{"compound": "MnNBr", "space_group": "P-6m2, #187", "system": "at p = 2 GPa", "method": "r²SCANh", "remark": "not the ground state", "largest spin moment on one atom [μB]": 4.482}
{"compound": "AgMoP2Se6", "space_group": "C2, #5", "method": "rev-vdW-DF2", "largest spin moment on one atom [μB]": 2.142}
{"compound": "NaSrMnF6", "space_group": "C2/c, #15", "method": "r2SCAN", "largest spin moment on one atom [μB]": 3.740}
{"compound": "Na3MnIn2", "space_group": "Fd-3m, #227", "method": "PBE", "largest spin moment on one atom [μB]": 3.700}
{"compound": "Sc3CoGe3", "space_group": "Pnma, #62", "method": "PBE", "largest spin moment on one atom [μB]": 0.000}
{"compound": "Ca2TiMnO6", "space_group": "P4/mmm", "method": "PBEsol", "largest spin moment on one atom [μB]": 2.561}
{"compound": "LaGdO2Se", "space_group": "P3m1, #156", "method": "PBE", "largest spin moment on one atom [μB]": 6.771}
{"compound": "BaCrF5", "space_group": "P212121, #19", "method": "r2SCAN", "largest spin moment on one atom [μB]": 2.860}
{"compound": "AuFeOS", "space_group": "R3m", "method": "r2SCAN", "largest spin moment on one atom [μB]": 1.977}
{"compound": "RbCrSe2O6", "space_group": "P63mc, #186", "method": "PBE+U", "largest spin moment on one atom [μB]": 2.940}
{"compound": "PbBiFeTiO6", "space_group": "Imm2, #44", "method": "LAK", "largest spin moment on one atom [μB]": 4.060}
{"compound": "KRbMn2F6", "space_group": "Fm-3m, #225", "method": "PBEsol", "largest spin moment on one atom [μB]": 4.461}
{"compound": "cubic potassium hexachlororhenate", "method": "PBE", "largest spin moment on one atom [μB]": 2.310, "experiment": "ordered moment = 2.6 μB (for Re, 4.2 K)"}
{"compound": "BaMnSb2", "space_group": "I4/mmm, #139", "system": "ε_biax = +1% in the (001) plane", "method": "LDA", "largest spin moment on one atom [μB]": 3.596, "experiment": "BaMnSb2 (I4/mmm): ordered moment = 3.95 μB (for Mn, at 4 K, by neutron diffraction, on a single crystal)"}
{"compound": "ordered VSe1.5Te0.5", "system": "sheet, both in-plane lattice constants changed by +1.2%", "method": "PBEsol", "largest spin moment on one atom [μB]": 0.914, "energy relative to the unstrained cell [meV/atom]": 2.453, "mean in-plane stress, positive in tension [N/m]": 1.139}
{"compound": "EuBaHfTiO6", "space_group": "F-43m, #216", "system": "-3% biaxial strain in (001), no Poisson relaxation", "method": "r2SCAN", "largest spin moment on one atom [μB]": 6.508}
{"compound": "W3ReSe8", "space_group": "P-6m2, #187", "system": "+1.6% uniaxial strain parallel to [11-20]", "method": "HSE06", "largest spin moment on one atom [μB]": 0.647}
{"compound": "NaYMn6O8", "space_group": "R3", "method": "PBE+U", "largest spin moment on one atom [μB]": 4.480}
{"compound": "LiFeP2O7 (lithium iron(III) pyrophosphate)", "space_group": "P21, #4", "system": "ε_biax = +3% in the (001) plane", "method": "PBE+U", "largest spin moment on one atom [μB]": 4.239, "experiment": "unstrained LiFeP2O7 (P21): ordered moment = 4.6 μB (for Fe, at 1.5 K)"}
{"compound": "CsVI3", "space_group": "P63/mmc, #194", "system": "ferromagnetic configuration", "method": "r2SCAN", "largest spin moment on one atom [μB]": 2.681, "experiment": "CsVI3 (CsNiCl3 type, P63/mmc): ordered moment = 1.64 μB (for V, neutron diffraction)"}
{"compound": "NaFeO2 (sodium ferrite)", "space_group": "C2/m, #12", "system": "-1% uniaxial strain parallel to [001]", "method": "r2SCAN", "largest spin moment on one atom [μB]": 4.068, "experiment": "unstrained NaFeO2 (β, Pna21): ordered moment = 4.2 μB (for Fe, 290 K)"}
{"compound": "WCrO4", "space_group": "P-421m, #113", "system": "ε_biax = +3% in the (110) plane", "method": "PBE", "largest spin moment on one atom [μB]": 1.926}
{"compound": "MnSbSe2I", "space_group": "C2/m", "system": "+3% biaxial strain in the (001) plane", "method": "PBE", "largest spin moment on one atom [μB]": 4.326, "energy relative to the unstrained cell [meV/atom]": 8.762, "mean in-plane stress, positive in tension [GPa]": 1.609}
{"compound": "CsCaMnF6", "space_group": "Imma, #74", "method": "PBE+U", "largest spin moment on one atom [μB]": 3.810}
{"compound": "NaLi2MnF6", "space_group": "P21/c, #14", "method": "PBE+U", "largest spin moment on one atom [μB]": 3.830}
{"compound": "RbMnSb", "space_group": "P4/nmm, #129", "method": "PBE", "largest spin moment on one atom [μB]": 3.690, "experiment": "ordered moment = 4.22 μB (for Mn, at 9.9 K, by neutron diffraction)"}
{"compound": "MnS", "space_group": "P63/mmc", "system": "-1.6% uniaxial strain along [11-20]", "method": "SCAN", "largest spin moment on one atom [μB]": 4.206, "experiment": "unstrained MnS (α, Fm-3m): ordered moment = 5 μB (for Mn, 4.2 K)"}
{"compound": "H12CrAs4Cl2I", "space_group": "C2/m, #12", "method": "LDA", "largest spin moment on one atom [μB]": 3.075}
{"compound": "MnPS3 (manganese phosphorus trisulfide)", "space_group": "C2/m, #12", "system": "+1.5% uniaxial strain parallel to [010]", "method": "LDA", "largest spin moment on one atom [μB]": 4.340, "experiment": "unstrained MnPS3 (C2/m): ordered moment = 4.43 μB (for Mn, by neutron diffraction)"}
{"compound": "rutile manganese(II) fluoride", "method": "PBEsol", "remark": "not the ground state", "largest spin moment on one atom [μB]": 4.176, "experiment": "ordered moment = 5 μB (rutile, for Mn)"}
{"compound": "KCrO2 (potassium chromite)", "space_group": "C2/m, #12", "system": "ε_biax = +2% in the (100) plane", "method": "PBEsol", "largest spin moment on one atom [μB]": 2.605, "energy relative to the unstrained cell [meV/atom]": 6.093, "mean in-plane stress, positive in tension [GPa]": 4.242}
{"compound": "NiMnV2O7", "space_group": "C2, #5", "method": "PW91", "largest spin moment on one atom [μB]": 4.021}